Simulation summary

* SnGe3 (P63mc), +3% uniaxial strain along [0001]: r2SCAN lattice constant a 4.153 Å, lattice constant c 14.11 Å, density 5.305 g/cm³, mean distance to the nearest neighbour 2.530 Å, shortest distance from Ge to its first shell of neighbours 2.491 Å, longest distance from Ge to its first shell of neighbours 2.723 Å
* Co3Ta (R-3m, rhombohedral): PBEsol lattice constant a 5.089 Å, lattice constant c 18.50 Å, density 12.88 g/cm³, mean distance to the nearest neighbour 2.457 Å, shortest distance from Co to its first shell of neighbours 2.400 Å, longest distance from Co to its first shell of neighbours 2.689 Å [expt.: a = 5.186, c = 18.87 Å (diffraction); Co3Ta (α, Cu3Au type, Pm-3m): density = 12.25 g/cm³ (X-ray density, metastable phase, X-ray diffraction)]
* MoWSeSTe2 (P3m1, trigonal), -1.6% axial strain in the [11-20] direction: rev-vdW-DF2 lattice constant a 3.377 Å, lattice constant c 13.35 Å, density 8.214 g/cm³, mean distance to the nearest neighbour 2.565 Å, shortest distance from Mo to its first shell of neighbours 2.432 Å, longest distance from Mo to its first shell of neighbours 2.732 Å
* In2Al4As4BiP (P3m1, trigonal), under 4.5 GPa pressure: r2SCAN lattice constant a 4.047 Å, density 5.069 g/cm³, mean distance to the nearest neighbour 2.451 Å, shortest distance from Al to its first shell of neighbours 2.319 Å, longest distance from Al to its first shell of neighbours 2.678 Å, change in volume -6.172 %
* Pd2Si (Pnnm): PBEsol lattice constant a 4.229 Å, lattice constant b 7.327 Å, lattice constant c 2.805 Å, density 9.208 g/cm³, mean distance to the nearest neighbour 2.435 Å [expt.: Pd2Si (P-62m): density = 9.59 g/cm³]
* TaNbCo6 (P4/mmm): PBE lattice constant a 3.637 Å, lattice constant c 7.274 Å, density 10.83 g/cm³, mean distance to the nearest neighbour 2.570 Å
* Al10CoMo (R-3, rhombohedral), (0001) biaxial strain, ε = +2.4%: PBEsol lattice constant a 4.998 Å, lattice constant c 25.47 Å, density 3.840 g/cm³, mean distance to the nearest neighbour 2.651 Å, shortest distance from Mo to its first shell of neighbours 2.700 Å, longest distance from Mo to its first shell of neighbours 2.886 Å
* Mn2VSi (Fm-3m, cubic): PBEsol lattice constant a 5.601 Å, density 7.140 g/cm³, mean distance to the nearest neighbour 2.425 Å
* Ta2MgCaN4 (I-4m2, tetragonal), (001) biaxial strain, ε = -1.5%: PBE lattice constant a 4.375 Å, lattice constant c 9.132 Å, density 9.162 g/cm³, mean distance to the nearest neighbour 2.189 Å, shortest distance from Mg to its first shell of neighbours 2.189 Å, longest distance from Mg to its first shell of neighbours 2.325 Å
* W2Ta2Se5Te3 (P3m1, trigonal), (0001) biaxial strain, ε = -2.25%: PBE+D3(BJ) lattice constant a 3.331 Å, lattice constant c 26.66 Å, density 9.773 g/cm³, mean distance to the nearest neighbour 2.629 Å, shortest distance from Se to its first shell of neighbours 2.536 Å, longest distance from Se to its first shell of neighbours 2.575 Å
* Sn2Ge3Te5 (Cm): PBE lattice constant a 14.53 Å, lattice constant b 4.333 Å, lattice constant c 11.10 Å, density 6.039 g/cm³, mean distance to the nearest neighbour 2.921 Å, β of the conventional cell 120.6 °
* Ge2Sc2Te5 (P-3m1, trigonal), P-3m1-type order, 29% pairs of dissimilar atoms: rev-vdW-DF2 lattice constant a 4.169 Å, lattice constant c 17.06 Å, density 5.647 g/cm³, mean distance to the nearest neighbour 2.917 Å